* K$_2$UO$_4$ (potassium uranate) in Cmmm: DFT (PBEsol) (remark: doubtful) m$_e$* 7.39 mₑ
* UAl3 in Pm-3m, +0.75% uniaxial strain along [001]: DFT (r2SCAN) (remark: not the ground state; doubtful; without LO-TO splitting) ω$_{max}$(Γ) 268 1/cm
* GeSi$_3$O$_8$ in Cmmm: DFT (PBEsol) low-frequency dielectric constant 11.5
* WTiS$_4$ in Cm: vdW-DF-cx mean atomic volume 18.0 A^3/atom
* UGa$_3$ in Pm$\bar{3}$m: hybrid DFT (HSE06) mean atomic volume 19.4 A^3/atom [measured: volume = 19.16 Å³/atom (diffraction)]
* ThTlAuSe$_3$ in Cmcm: DFT (r2SCAN) median energy of optical excitations 4.412 eV
* Ni$_3$AgSb$_2$Bi in Cm: DFT (r2SCAN) ρ 9.596 g cm⁻³, mean nearest-neighbor separation 2.553 Å, unit cell dimension a 12.50 Å, lattice parameter b 4.106 Å, c-axis lattice parameter 5.044 Å, ∠(a, c) of the conventional cell 100.1 deg
* RuCoPbO$_6$ in P312, -0.75% uniaxial strain along [0001]: DFT (PBEsol) mean atomic volume 12.0 A^3/atom